Computed values

IrZnCu2O6 (space group R3) | HSE06 hybrid DFT | theoretical minimum direct band gap: 0.67 eV
Cr2Ba2KF11 (space group I4/mmm) | HSE06 hybrid DFT | theoretical minimum direct band gap: 5.97 eV
ZnSiF6 (space group R-3) | r2SCAN meta-GGA | theoretical minimum direct band gap: 7.03 eV
AcO2H2Br (space group P21/m) | HSE06 hybrid DFT | theoretical minimum direct band gap: 5.77 eV | theoretical SOC-corrected band gap: 5.58 eV | theoretical lowest direct bandgap including spin-orbit interaction: 5.58 eV
Sr2V2O4(SeO3)3 (space group P21/c) | HSE06 hybrid DFT | theoretical minimum direct band gap: 4.04 eV | theoretical SOC-corrected band gap: 3.99 eV [expt.: band gap 2.96 eV (powder, UV-vis diffuse reflectance)]
Rb3SiPo3 (space group C2/m) | r2SCAN+rVV10 | theoretical minimum direct band gap: 1.77 eV | theoretical SOC-corrected band gap: 1.18 eV
CuAg3S2 (space group P1) | r2SCAN meta-GGA | theoretical minimum direct band gap: 1.33 eV [expt.: CuAg3S2 (jalpaite, I41/amd): band gap 1.05 eV (298 K, direct)]
BaUHfS6 (space group P-31c) | HSE06 hybrid DFT | theoretical minimum direct band gap: 2.30 eV | theoretical SOC-corrected band gap: 1.98 eV | theoretical lowest direct bandgap including spin-orbit interaction: 1.98 eV
Yb2Te2S2O13 (space group P-1) | HSE06 hybrid DFT | theoretical minimum direct band gap: 4.30 eV
Ba2PI (space group R-3m) | HSE06 hybrid DFT | theoretical minimum direct band gap: 1.91 eV | theoretical SOC-corrected band gap: 1.88 eV | theoretical lowest direct bandgap including spin-orbit interaction: 1.88 eV
UTl2KBr6 (space group R3) | r2SCAN+U | theoretical minimum direct band gap: 2.48 eV | theoretical SOC-corrected band gap: 1.82 eV
NpK2GeS4 (space group P2/m) | HSE06 hybrid DFT | theoretical minimum direct band gap: 1.74 eV
SnErKBr6 (space group P312) | HSE06 hybrid DFT (remark: 4f levels left out) | theoretical minimum direct band gap: 4.28 eV | theoretical SOC-corrected band gap: 4.02 eV | theoretical lowest direct bandgap including spin-orbit interaction: 4.03 eV
AcBrF2 (space group Cmcm) | HSE06 hybrid DFT | theoretical minimum direct band gap: 6.14 eV | theoretical SOC-corrected band gap: 6.08 eV | theoretical lowest direct bandgap including spin-orbit interaction: 6.10 eV
CuCaF4 (space group Pnc2) | r2SCAN meta-GGA | theoretical minimum direct band gap: 0.85 eV
GaO (space group P41212) | HSE06 hybrid DFT | theoretical minimum direct band gap: 4.92 eV | theoretical SOC-corrected band gap: 4.85 eV
CaSrGe2N4 (space group I-4) | GW (G₀W₀@r2SCAN) | theoretical minimum direct band gap: 4.17 eV | QP renormalization factor Z_VBM: 0.78 | Z(CBM): 0.81 | theoretical SOC-corrected band gap: 4.17 eV | theoretical lowest direct bandgap including spin-orbit interaction: 4.17 eV
CdCa2SrF8 (space group Pmmm) | r2SCAN meta-GGA | theoretical minimum direct band gap: 5.94 eV
BiPb2SbO8 (space group Cmmm) | r2SCAN meta-GGA | theoretical minimum direct band gap: 0.86 eV | theoretical SOC-corrected band gap: 0.41 eV
Cr2Sr3O8 (space group C2) | HSE06 hybrid DFT | theoretical minimum direct band gap: 2.34 eV
VLi2RbSe4 (space group I-42m) | HSE06 hybrid DFT | theoretical minimum direct band gap: 1.84 eV | theoretical SOC-corrected band gap: 1.78 eV
WCrLaO6 (space group P-31c) | HSE06 hybrid DFT | theoretical minimum direct band gap: 3.78 eV | theoretical SOC-corrected band gap: 3.59 eV
C2H5N3NaO4PS (space group P-1) | HSE06 hybrid DFT | theoretical minimum direct band gap: 4.96 eV | theoretical SOC-corrected band gap: 4.93 eV
ZnSrAsH (space group P3m1) | HSE06 hybrid DFT | theoretical minimum direct band gap: 2.13 eV | theoretical SOC-corrected band gap: 2.04 eV